PBE0@PBE gives ZnTe (biaxial ε∥ = +1.6%, (001) plane) a calculated band gap of 2.74 eV. In the lab, unstrained ZnTe (F-43m) shows a band gap of 2.26 eV.

optB88-vdW predicts that Tl6Sb5Bi in No. 115 (remark: doubtful) has a density of states within about 0.4 eV of the Fermi level of 0.237 states/eV per atom.

PBE+D3 predicts that ordered Ge0.5Si0.5O2 in No. 5 (uniaxially strained by -3% along [001]) has a volume of 14.7 Å³/atom.

SevenNet-0 (machine-learned potential) predicts that InGaAlSb3 in No. 8 has a lowest optical phonon at the zone centre (negative if imaginary) of 48.83 cm⁻¹.

PBE predicts that MoGeSi in No. 65 (uniaxially strained by +2.4% along [001]) has a volume of 14.7 Å³/atom.

PET-OMAD-S (machine-learned potential) gives Sc5GaN6 in P-6m2 a shear modulus (Hill average) of 73.94 GPa, a Young's modulus (Hill average) of 193.1 GPa, a Poisson's ratio (Hill average) of 0.306, a longitudinal speed of sound in a polycrystal of 8.034 km/s, a transverse speed of sound in a polycrystal of 4.251 km/s and an elastic Debye temperature of 604.7 K.

PBEsol gives ordered Cd0.5Hg0.5Te in No. 160 a lowest optical phonon at the zone centre (negative if imaginary) of 24.04 cm⁻¹.

r2SCAN predicts that In3PSb2 in No. 156 has a density of states within about 0.2 eV of the Fermi level of 0.031 states/eV per atom.

LDA gives ordered Ge0.125Si0.875 in No. 215 (remark: doubtful: it includes the strain energy of another functional's geometry) an energy relative to the P1 structure of 0.33 meV/atom.

PBEsol predicts that wurtzite AlAs (remark: doubtful) has a volume of 22.9 Å³/atom. Experiment gives AlAs (F-43m) a volume of 22.67 Å³/atom (diffraction).

PBE gives ordered Ge0.5Si0.5C in No. 160 a calculated band gap of 0.38 eV.

r2SCAN gives W3GeSi5 in No. 8 a lattice constant a of 12.06 Å, a lattice constant b of 4.571 Å, a lattice constant c of 4.547 Å, a density of 10.30 g/cm³, a mean distance to the nearest neighbour of 2.592 Å and a β of the conventional cell of 100.5 °.